chalcopyrite SnBeAs2 by HSE06 hybrid DFT -> lattice thermal conductivity along the a axis at room temperature from the Boltzmann transport equation with HSE06 28.20 W/(m K), lattice contribution to the thermal conductivity along b at room temperature (Boltzmann transport, HSE06 hybrid functional) 28.20 W/(m K), c-axis lattice thermal conductivity at room temperature from the Boltzmann transport equation with HSE06 25.04 W/(m K), phonon MFP at 50% of cumulative κL at room temperature from the HSE06 Boltzmann transport equation 253.8 nm, HSE06-BTE average κ_lat at room temperature with no isotope scattering 29.11 W/(m K), four-phonon scattering rate normalized to the total rate for heat-carrying phonons at room temperature (BTE at the HSE06 level) 7.1 %
CaSi2O5 (space group No. 55) by r2SCAN meta-GGA -> formation energy from the elements -3.04 eV atom⁻¹ [experiment: CaSi2O5 (P-1): formation enthalpy = -2483 kJ/mol (by high-temperature oxide melt calorimetry)]